{"compound": "Cd4SeTe3", "space_group": "Pc", "system": "Bi substituting for Te (site 2 of 3), 1 in 12", "method": "DD-r2SCANH", "remark": "doubtful", "calculated widest gap near the Fermi level [eV]": 0.226, "net spin moment of the cell [μB]": 1, "largest spin moment on one atom [μB]": 0.304}
{"compound": "tetradymite-type Bi2SeTe2", "method": "LDA", "calculated widest gap near the Fermi level [eV]": 0.224, "calculated gap between filled and empty levels [eV]": 0.224, "observed": "band gap 0.3 eV (n-type)"}
{"compound": "cubic sodium gold titanium telluride (NaAu3TiTe4)", "space_group": "P-43m, no. 215", "method": "HSE06", "calculated widest gap near the Fermi level [eV]": 1.354, "calculated gap between filled and empty levels [eV]": 1.354}
{"compound": "ilmenite-type GeMgO3", "system": "carbon incorporated on the germanium sublattice, site fraction 1/8", "method": "GW (G₀W₀@HSE06)", "calculated widest gap near the Fermi level [eV]": 6.362, "calculated gap between filled and empty levels [eV]": 6.362, "observed": "undoped GeMgO3 (Pbca): optical gap 5.68 eV (polycrystal, 295 K, diffuse reflectance)"}
{"compound": "trigonal mercury oxide (HgO)", "space_group": "P3221, no. 154", "system": "selenium incorporated on the oxygen sublattice, site fraction 1/12", "method": "DD-RSH-CAM", "calculated widest gap near the Fermi level [eV]": 2.722, "calculated gap between filled and empty levels [eV]": 2.722, "observed": "undoped HgO (montroydite, Pnma): band gap 1.9 eV"}
{"compound": "MgO3Si perovskite", "method": "DD-RSH-CAM", "calculated widest gap near the Fermi level [eV]": 9.732, "calculated gap between filled and empty levels [eV]": 9.732, "observed": "MgO3Si (enstatite, Pbca): band gap 8.8 eV (300 K, normal-incidence specular reflectance)"}
{"compound": "calcium iodide (CaI2)", "system": "bromine incorporated on the iodine sublattice in a sheet, site fraction 1/24", "method": "HISS", "calculated widest gap near the Fermi level [eV]": 5.567, "calculated gap between filled and empty levels [eV]": 5.567}
{"compound": "orthorhombic zinc indium aluminum oxide (ZnInAlO4)", "space_group": "Cmcm, no. 63", "system": "neutral oxygen-site vacancy (next to 1 Al, 1 In and 1 Zn), 28-atom simulation cell", "method": "DD-r2SCANH", "calculated widest gap near the Fermi level [eV]": 3.801, "calculated gap between filled and empty levels [eV]": 3.801}